Computed values

Crystal, Symmetry, Case, Method, Mean atomic volume [Å^3/atom], measured
BaMg6Si2, "P4/mmm, No. 123", -, r²SCAN, 23.4, -
BiMg15Si8O32, "R-3m, No. 166", -, r2SCAN0, 9.6, -
CaGeO3, "Cmcm, No. 63", -, r2SCAN+rVV10, 10.3, CaGeO3 (Pnma): volume 10.32 Å³/atom (diffraction)
Hf3Al3C5, P63/mmc, -, GGA-PBEsol, 11.7, -
Zr3CBi, "Cmcm, No. 63", -, r²SCAN, 19.5, -
ScIn2Te4, "R-3m, No. 166", -, r2SCAN+rVV10, 33.9, -
Be2SnSiAs4, "I-4, No. 82", -, r2SCAN+rVV10, 20.4, -
BaAl4, "I4/mmm, No. 139", -, r²SCAN, 23.6, -
orthorhombic Sr2Ge, Pnma, -, r2SCANh, 33.7, volume 33.67 Å³/atom (diffraction)
Ba2GaTe4, "P2_1/c, No. 14", -, r2SCAN+rVV10, 37.1, -
HoMgNi, Cmcm, -, r²SCAN, 20.7, -
NbP, "Fm-3m, No. 225", -, r²SCAN, 16.2, -
MnNi4Ga3, "R-3m, No. 166", -, r²SCAN, 12.0, -
Te, "Pm-3m, No. 221", NM calculation, r2SCAN+D4, 32.0, Te (P3121): volume 33.94 Å³/atom (diffraction)
TbDy2Pd, Pnma, -, r²SCAN, 27.5, -
K2SnBi, Pbcm, -, r2SCAN+rVV10, 36.4, -
CdSiAsP, "I2_12_12_1, No. 24", -, r2SCAN+rVV10, 22.3, -
Na2Ni7O14, "P-1, No. 2", -, r2SCANh, 11.5, -
MgHgSn2As4, "I-4, No. 82", -, r2SCAN+rVV10, 27.7, -
HfTa4Mo5, "P4/mmm, No. 123", -, r²SCAN, 16.9, -
YAsS, "Pnma, No. 62", -, r2SCANh, 20.8, -
VBe8Si7As12P4, P1, -, r²SCAN, 18.5, -
Sc3GeN, "P4/mbm, No. 127", -, r²SCAN, 16.5, -
HfTeO5, "P2_1/c, No. 14", -, r²SCAN, 12.1, -